When ceria (CeO2) (at 6 gigapascals) is calculated with HSE06 hybrid DFT, the calculated band-gap energy is 3.7 eV. In the lab, CeO2 (Fm-3m) at ambient pressure shows a band gap of 3.19 eV.

We ran DFT (PBEsol) on zinc-blende ZnS (F-43m) and found that its calculated band-gap energy is 2.1 eV. As measured, it has a band gap of 3.8 eV (cubic, single crystal).

We ran HSE06@PBE on wurtzite aluminum nitride (under uniaxial strain of +1.5% in the [11-20] direction, other dimensions fixed) and found that its calculated band-gap energy is 5.3 eV. Experiment gives unstrained AlN (hexagonal, P63mc) a band gap of 6.28 eV (0 K).

We ran DFT (PBEsol) on alpha-tin (Fd-3m) (+2% axial strain in the [111] direction) and found that its calculated band-gap energy is 0.0 eV. When unstrained Sn (α, Fd-3m) is measured, the band gap is 0.0 eV (300 K).

When tetragonal germanium dioxide is calculated with GW (G0W0 from PBEsol), the calculated band-gap energy is 3.7 eV. Experiment gives GeO2 (P42/mnm) a band gap of 4.68 eV (rutile).

We ran rSCAN on gallium aluminum nitride (GaAl2N3) (P3m1) (-3% biaxial strain parallel to (0001), zero out-of-plane strain) and found that its calculated band-gap energy is 3.4 eV. Experimentally, GaAl2N3 (alloy, P63mc) has a band gap of 4.87 eV (film, optical transmittance and reflectance).

We ran PBE+D3(BJ) on rutile magnesium fluoride (P42/mnm) (+2% axial strain in the [001] direction) and found that its calculated band-gap energy is 6.9 eV. Experiment gives unstrained MgF2 (P42/mnm) a band gap of 12.0 eV.

We ran HSE06@PBE on yttrium aluminum nitride (YAlN2) (P3m1) and found that its calculated band-gap energy is 2.9 eV.

When NaNCO (R3m) is calculated with GW (G0W0 from PBE), the calculated band-gap energy is 7.7 eV.

We ran WC on 3C-SiC (F-43m) and found that its calculated band-gap energy is 1.3 eV. Experiment gives SiC (F-43m) a band gap of 2.2 eV (β (cubic, diamond-type)).

We ran GLLB-SC on Ba3SrN2Br2 (Pm) and found that its calculated band-gap energy is 2.9 eV.

We ran PBE0@PBE on ZrSiC2 (R3m) (at 10 gigapascals) and found that its calculated band-gap energy is 2.4 eV.

We ran DFT (PBE) on Ca2Ge (Fm-3m) and found that its calculated band-gap energy is 0.6 eV.

We ran AM05 on purple plague (AuAl2) (Fm-3m) (+2% biaxial strain in the (001) plane) and found that its calculated band-gap energy is 0.0 eV. In experiments on unstrained AuAl2 (Fm-3m), the band gap is 0 eV (a metal, no gap).

When full-Heusler ScPd2Sn is calculated with revTPSS, the calculated band-gap energy is 0.0 eV. Measurements on it find a band gap of 0 eV (a metal, no gap).

We ran mBJ on rubidium bismuth sulfide (RbBiS2) (R-3m) (using the RbYS2 cell parameters) and found that its calculated band-gap energy is 2.3 eV. In experiments on unstrained RbBiS2 (R-3m), the band gap is 1.36 eV (300 K, thermal gap).